formula; space group; theory; r2SCAN band gap with spin-orbit coupling [eV]; experiment
La3N2Cl3; Cmcm; r2SCAN + SOC; 1.61; -
half-Heusler NbCoGe; -; r2SCAN + SOC; 1.30; -
monoclinic Ga2Se3; -; r2SCAN + SOC; 1.58; band gap 1.96 eV (β, 300 K, indirect, electroabsorption)
Tl2Ni3PtS6; P-3m1; r2SCAN + SOC; 0.52; -
MgSb2Se4; Cmc21; r2SCAN + SOC; 1.24; -
K2TlCdCl5; Immm; r2SCAN + SOC; 4.01; -
RbNaZn2P2; P-3m1; r2SCAN + SOC; 1.29; -
C30H24N4O2; P1; r2SCAN + SOC; 2.50; -
C15H19AgBrN3O; P-1; r2SCAN + SOC; 2.76; -
C12H11ClN4O2Pd; C2/m; r2SCAN + SOC; 1.39; -
AgIn(SO4)2; C2/m; r2SCAN + SOC; 2.85; -
Cs3AcBi2O6; P-3m1; r2SCAN + SOC; 3.16; -
MgGaBi; F-43m; r2SCAN + SOC; 0.00; -
Ca2Cu2ThS5; C2/m; r2SCAN + SOC; 1.16; -
KMgBi; P4/nmm; r2SCAN + SOC; 0.49; band gap 0.02 eV (single crystal, 5.2 K, scanning tunnelling spectroscopy)
SnGe2S6; C2/c; r2SCAN + SOC; 2.15; -